Ir1 K1 Li6 O6 (space group R-3m) by hybrid DFT (HSE06) -> computed bandgap 1.71 eV
Ge8 Li7 Rb1 (space group P6_3mc) by DFT (r2SCAN) -> computed bandgap 0.53 eV
Ba1 Mg1 Pt2 Si2 (space group P-3m1) by DFT (r2SCAN) -> computed bandgap 0.00 eV
As7 Cl1 Cu1 P1 S7 (space group P2_1/c) by r2SCAN+rVV10 -> computed bandgap 2.05 eV
Ni3Pd5 (space group Cmmm) by hybrid DFT (HSE06) -> computed bandgap 0.00 eV
Ge1 P1 (space group P-3m1) by hybrid DFT (HSE06) -> computed bandgap 0.00 eV [experimental value: Ge1 P1 (C2/m): band gap = 0.9 eV]
CaEuAuBi (space group F-43m) by hybrid DFT (HSE06) -> computed bandgap 0.14 eV
K2 Li1 Pb4 Rb1 (space group Cmcm) by hybrid DFT (HSE06) -> computed bandgap 0.38 eV
LiNpBr5 (space group C2/c) by r2SCAN+U -> computed bandgap 1.93 eV
Cs2 Ge1 Te4 Zn1 (space group I-42m) by hybrid DFT (HSE06) -> computed bandgap 1.35 eV
Br1 Cu1 H2 K1 O6 Se2 (space group P2/c) by hybrid DFT (HSE06) -> computed bandgap 3.34 eV
Ce1 I8 Na2 Sn1 (space group P2/m) by r2SCAN+rVV10 -> computed bandgap 0.00 eV
Cl7 Os1 Tl3 (space group Cm) by hybrid DFT (HSE06) -> computed bandgap 1.27 eV
Fe5Te4 (space group C2/m) by hybrid DFT (HSE06) -> computed bandgap 0.00 eV
Cs1 Hg1 Po1 (space group Immm) by r2SCAN+rVV10 -> computed bandgap 0.00 eV
C1 Pb1 Ti2 (space group P6_3/mmc) by hybrid DFT (HSE06) -> computed bandgap 0.00 eV
Ag2 Ba1 S4 V1 (space group I222) by DFT (r2SCAN) -> computed bandgap 0.00 eV
V3NiC (space group P21/m) by DFT (r2SCAN) -> computed bandgap 0.00 eV
Ga1 Gd1 O12 Rb2 Si4 (space group C2/c) by DFT (r2SCAN) -> computed bandgap 4.81 eV
As4 La1 Th3 (space group Cmmm) by r2SCAN+rVV10 -> computed bandgap 0.00 eV
Hg2OI (space group C2/c) by r2SCAN+rVV10 -> computed bandgap 1.12 eV
FePt12Cu3 (space group P4/mmm) by DFT (r2SCAN) -> computed bandgap 0.00 eV
B1 Cs1 S2 (space group R-3c) by hybrid DFT (HSE06) -> computed bandgap 3.85 eV
MgCrRh4In2 (space group P4/mmm) by DFT (r2SCAN) -> computed bandgap 0.00 eV